DFT results

Task: estimate the r²SCAN+U result for Fe3TcO6 in P1.
Answer: E_form -1.67 eV/atom

Task: estimate the DFT (r2SCAN) result for Be3Ti3N5 in R3m.
Answer: total magnetic moment per atom 0.00 μB per atom

As measured, Pt7Cu (Fm-3m) has a volume of 14.77 Å³/atom (diffraction).
Task: estimate the DFT (r2SCAN) result for Pt7Cu in Fm-3m.
Answer: volume 14.9 A^3/atom

Q: What does DFT (r2SCAN) give for Ti2CrC3 in P-3m1?
A: The total magnetic moment per atom is 0.00 μB per atom.

Task: estimate the hybrid DFT (HSE06) result for BaZn(BO3)F in P-6.
Answer: E_form -2.69 eV/atom

Q: What does DFT (r2SCAN) give for Mn2CoCuSb2 in P-4m2?
A: The total magnetic moment per atom is 1.34 μB per atom.

Task: estimate the r²SCAN+U result for K2CoO3 in P-1.
Answer: volume 17.0 A^3/atom

Task: estimate the DFT (r2SCAN) result for WNiSi in Pnma.
Answer: ρ 11.95 g/cc, cohesive energy of the solid 6.12 eV/atom and D(EF) 0.31 per eV per atom